According to GAM, CuCd2ScTe4 [I-42m] has a min. optical phonon freq. at Γ (imag. as negative) of 43.09 cm⁻¹.
According to r2SCAN, orthorhombic YAu4In intermetallic [Cmmm] (on the lattice of YZn4In) has an electronic density of states near the Fermi level (within about 0.2 eV) of 0.452 states/eV per atom.
According to PBEsol, cubic chromium nickel gallium sulfide (Cr4NiGaS8) [F-43m] has a total magnetic moment per atom of 0.76 μ_B/atom.
According to optB86b-vdW, Ti3VC3N [R3m] has an electronic density of states near the Fermi level (within about 0.2 eV) of 0.350 states/eV per atom.
Experiment gives Cu2SnS3 (Cc) a volume of 20.11 Å³/atom (diffraction). According to PBEsol, trigonal copper tin sulfide (Cu2SnS3) [P-3m1] has a cell volume per atom of 16.3 Å³/atom.
At the PBEsol level, monoclinic CrSO4 [C2/c] shows a transverse elastic wave velocity in the polycrystal of 2.244 km s⁻¹ and a Debye temperature derived from elastic moduli of 306.0 K.
At the PET-OMat-S (machine-learned potential) level, tetragonal MnCu4Hg5 intermetallic [P4/mmm] shows an elastic tensor component C44 of 38.06 GPa and a VRH Poisson's ratio of 0.391.
At the PBEsol level, monoclinic PtAg5 intermetallic [C2/m] shows a formation energy per atom of 0.00 eV/atom.